Computed values

Calculations on the InNi6Si(113) surface (P4/mmm) with r2SCAN meta-GGA yield a surface formation energy of 1.85 J m⁻².
With r²SCAN+rVV10, we obtain for W3Ba5Li2O15 (P63mc) a V/N of 13.5 Å^3/atom. Experiment gives it a volume of 13.64 Å³/atom (diffraction).
Calculations on Ce2InGe2 (P4/mbm) with r2SCAN meta-GGA yield a V/N of 25.1 Å^3/atom. When it is measured, the volume is 25.06 Å³/atom (diffraction).
With r2SCAN meta-GGA, we obtain for the Ru2TaTi(110) surface (Fm-3m) a r²SCAN adsorption energy E_ads of molecularly adsorbed H2O of -0.99 eV.
With a search for surface states (r²SCAN+rVV10), we obtain for CdAg2GeS4 (I-4) (remark: a learned potential puts a cut that couldn't be used 0.11 J/m² lower) a computed band gap narrowing due to unoccupied surface states of 0.00 eV, a computed energy by which filled surface states extend into the bandgap of 0.00 eV and a computed energy range of the band gap covered by surface states of 0.00 eV.
Calculations on orthorhombic FeLaO3 with HSE06 hybrid DFT yield a heat of formation of -2.73 eV atom⁻¹. Experimentally, it has a formation enthalpy of -1351 kJ/mol, or -2.801 eV/atom (compiled experimental thermochemistry).
With HSE06 hybrid DFT, we obtain for Pr3Si6N11 (P4bm) (remark: 4f levels left out) a computed smallest direct gap of 4.06 eV.
Calculations on the (12-1) surface of Pd5B (P21/c) with RPBE yield a work function Φ of 4.46 eV.